First-principles data

Experiment gives Tl2Te3 (C2/c) a band gap of 0.68 eV. When Tl<sub>2</sub>Te<sub>3</sub> (space group Cc, No. 9) is calculated with LAK, the computed VBM–CBM gap is 0.94 eV.
We ran HSE06 hybrid DFT on OsO<sub>4</sub> (space group C2/c, No. 15) and found that its computed VBM–CBM gap is 5.16 eV.
Experiment gives ZnSb2O6 (P42/mnm) an optical gap of 3.38 eV (the weak onset of a forbidden direct transition, at an unstated temperature, from a Tauc plot, on a single crystal). When ordoñezite (ZnSb<sub>2</sub>O<sub>6</sub>) (at the r²SCAN equilibrium geometry) is calculated with B3LYP, the computed VBM–CBM gap is 3.00 eV.
As measured, Bi2Hg3S2Cl8 (C2/m) has a band gap of 3.26 eV (optical measurement). When Bi<sub>2</sub>Hg<sub>3</sub>S<sub>2</sub>Cl<sub>8</sub> (space group C2/m, No. 12) (geometry optimized at the r²SCAN+rVV10 level) is calculated with DD-r²SCANH with spin-orbit coupling, the computed VBM–CBM gap is 4.05 eV.
When Cs<sub>2</sub>PdSe<sub>8</sub> (space group I4<sub>1</sub>/acd, No. 142) is calculated with r²SCAN+D4, the computed VBM–CBM gap is 1.41 eV.
In experiments on TeO2 (P41212), the band gap is 3.58 eV (powder, 295 K, diffuse reflectance). When alpha-TeO2 (space group P41212) (on the r2SCAN structure) is calculated with QSGW with the vertex, the computed VBM–CBM gap is 5.16 eV.
We ran r²SCANh on BaMn<sub>2</sub>P<sub>2</sub> (space group I4/mmm, No. 139) and found that its computed VBM–CBM gap is 1.12 eV.
Experimentally, MoO3 (Pnma) has a band gap of 2.9 eV (direct). We ran r²SCANh on alpha-MoO3 (space group Pnma) (on the r2SCAN+rVV10 structure) and found that its computed VBM–CBM gap is 3.08 eV.
When tetragonal scheelite BiVO<sub>4</sub> (space group I4<sub>1</sub>/a, No. 88) is calculated with B3LYP, the computed VBM–CBM gap is 3.82 eV.
When hexagonal La<sub>2</sub>O<sub>2</sub>S (at the r²SCAN equilibrium geometry) is calculated with G0W0@HSE06, the computed VBM–CBM gap is 4.85 eV.
When NbBr5 (phase not stated) is measured, the band gap is 2.0 eV. We ran G0W0@r²SCAN on NbBr<sub>5</sub> (space group P-1, No. 2) (geometry optimized at the r²SCAN+rVV10 level) and found that its computed VBM–CBM gap is 3.00 eV.
In experiments on CsAu (Pm-3m), the optical gap is 2.6 eV (CsCl type, 298 K). We ran an optimally tuned hybrid with spin-orbit coupling on CsCl-type CsAu (space group Pm-3m) (on the r2SCAN structure) and found that its computed VBM–CBM gap is 1.54 eV.
We ran r²SCANh on LiH (space group Fm-3m) and found that its computed VBM–CBM gap is 4.21 eV.
Experiment gives VMoO5 (P4/n) a band gap of 1.6 eV (photoacoustic spectroscopy). When VMoO<sub>5</sub> (space group P4/n, No. 85) is calculated with r²SCANh, the computed VBM–CBM gap is 2.59 eV.
Experimentally, YFeO3 (Pnma) has a band gap of 2.6 eV (n-type electrode). When orthorhombic YFeO<sub>3</sub> is calculated with optB86b-vdW, the computed VBM–CBM gap is 0.49 eV.
When δ-CsPbI<sub>3</sub> (geometry optimized at the r²SCAN+rVV10 level) is calculated with DD-RSH-CAM with spin-orbit coupling, the computed VBM–CBM gap is 3.24 eV.
When Cs2HfF6 (space group P-3m1) is calculated with DFT-LDA, the computed VBM–CBM gap is 7.44 eV.
We ran PBE0 on EuZn<sub>2</sub>P<sub>2</sub> (space group P-3m1, No. 164) and found that its computed VBM–CBM gap is 1.29 eV.
We ran vdW-DF3-opt2 on Zn<sub>2</sub>MoO<sub>4</sub>(SeO<sub>3</sub>) (space group P2<sub>1</sub>, No. 4) and found that its computed VBM–CBM gap is 3.61 eV.
As measured, CdP4 (P21/c) has a band gap of 1.15 eV (monoclinic, polycrystal, thermal gap from electrical measurements, resistivity and Hall constant). We ran CAM-B3LYP on CdP4 (space group P21/c) (on the r2SCAN structure) and found that its computed VBM–CBM gap is 3.61 eV.
Experiment gives Ni3TeO6 (R3) a band gap of 2.6 eV (single crystal, optical transmittance). When Ni3TeO6 (space group R3) (on the r2SCAN+U structure) is calculated with HSE06 hybrid DFT, the computed VBM–CBM gap is 3.34 eV.
Experiment gives CsCeCdSe3 (Cmcm) a band gap of 2.4 eV (orthorhombic). We ran rev-vdW-DF2 on CsCeCdSe3 (space group Cmcm) and found that its computed VBM–CBM gap is 0.18 eV.
In the lab, OsS2 (Pa-3) shows an optical gap of 2.0 eV (pyrite, polycrystal). We ran HSE06 hybrid DFT on pyrite-type OsS<sub>2</sub> (space group Pa-3, No. 205) (at the r²SCAN equilibrium geometry) and found that its computed VBM–CBM gap is 0.77 eV.
We ran HSEsol on rock-salt VO (space group Fm-3m, No. 225) and found that its computed VBM–CBM gap is 3.12 eV.
We ran HSEsol on Ba3MgTa2O9 (space group P-3m1) and found that its computed VBM–CBM gap is 4.89 eV.
In the lab, AgInSe2 (I-42d) shows a band gap of 1.18 eV. We ran HSE06+D3 on chalcopyrite AgInSe2 (space group I-42d) and found that its computed VBM–CBM gap is 1.00 eV.
Experimentally, LaVO4 (P21/c) has a band gap of 3.5 eV (monoclinic monazite, powder). We ran mTASK on monoclinic LaVO<sub>4</sub> (at the r²SCAN equilibrium geometry) and found that its computed VBM–CBM gap is 4.57 eV.
Experiment gives NaSb (P21/c) a band gap of 0.82 eV. We ran r²SCANh on NaSb (space group P2<sub>1</sub>/c, No. 14) (geometry optimized at the r²SCAN+rVV10 level) and found that its computed VBM–CBM gap is 1.10 eV.
We ran HSE06+D3 on NH<sub>4</sub>Cl (space group P-43m, No. 215) and found that its computed VBM–CBM gap is 6.61 eV.
Experimentally, Bi2Te3 (R-3m) has a band gap of 0.15 eV (rhombohedral tetradymite, spectroscopy). When rhombohedral Bi2Te3 (space group R-3m) (on the r2SCAN+rVV10 structure) is calculated with r²SCAN0, the computed VBM–CBM gap is 1.55 eV.
We ran BLYP on Ce<sub>15</sub>B<sub>8</sub>N<sub>25</sub> (space group R-3c, No. 167) and found that its computed VBM–CBM gap is 0.00 eV.
When Pd3P2S8 (P-3m1) is measured, the optical gap is 2.2 eV (approximate value). We ran r²SCANh on Pd<sub>3</sub>P<sub>2</sub>S<sub>8</sub> (space group P-3m1, No. 164) (geometry optimized at the r²SCAN+rVV10 level) and found that its computed VBM–CBM gap is 2.40 eV.